First-principles data

Crystal	Space group	System	Functional	Volume [Å³/atom]	experiment
hcp Co	-	-	PBE	10.8	volume 11.07 Å³/atom (diffraction)
ordered Si₀.₂₅Ge₀.₇₅	P-4m2	-	PBEsol	22.0	-
ordered Zn₀.₅Cd₀.₅SO₄	Amm2	-	SevenNet-l3i5 (machine-learned potential)	13.0	-
tin magnesium oxide Sn₂MgO₃	Cmme	-	rev-vdW-DF2	18.1	-
InGaBi2	P4/mmm	+4.5% biaxial strain in the (001) plane	PBE	29.5	-
rock-salt LaS	Fm-3m	-	optB88-vdW	25.6	volume 24.24 Å³/atom (diffraction)
ordered In₀.₇₅Ga₀.₂₅N	P3m1	+3.6% (10-10) biaxial strain	GFN1-xTB (tight binding)	16.8	-
hafnium niobium oxide HfNbO₄	P2₁	-	MACE-MPA-0 (machine-learned potential)	11.0	-
ordered Hf₀.₅Ti₀.₅S₂	P-3m1	-2% (0001) biaxial strain	optB88-vdW	20.2	-
lead hafnium zirconium oxide Pb₃HfZr₂O₉	P4/mmm	-	PBE	14.6	-
ScGa2PO7	Cm	+1.5% uniaxial strain along [010]	PET-OMat-S (machine-learned potential)	12.3	-
Ga₃NAs₂	P3m1	-	PBEsol	18.8	-
Fe-Co-Pt compound FeCoPt	Imm2	-1% [010] uniaxial strain	PBEsol	12.4	-
gallium selenide GaSe	P-6m2	-	LDA	23.4	volume 24.14 Å³/atom (diffraction)
MnSbS₂Br	C2/m	spin-unpolarized	PBE	20.7	MnSbS2Br (C2/m): volume 23.38 Å³/atom (diffraction)
GeSiP2	P3m1	-	rVV10	23.7	-
fluorite-type AuAl₂	-	-	EAM (force field)	19.9	volume 18.00 Å³/atom (diffraction)
LiTaO3	Cmcm	-	SevenNet-l3i5 (machine-learned potential)	14.7	LiTaO3 (R3c): volume 10.56 Å³/atom (diffraction)
BiYAl2O6	I-42m	at 4 GPa	PET-OMat-S (machine-learned potential)	10.4	-
HfCu5	F-43m	at 10 GPa	PBE	12.7	-
MgGeSn₂O₆	R3	-	PBE	12.7	-
ordered Ba₀.₅Sr₀.₅HfO₃	Amm2	-	rSCAN	14.1	-
NbVCP	P-6m2	-	PBEsol	12.1	-
ordered In₀.₂₅Ga₀.₅Al₀.₂₅As	R3m	-3% [0001] uniaxial strain	PET-MAD-S 1.6 (machine-learned potential)	23.8	-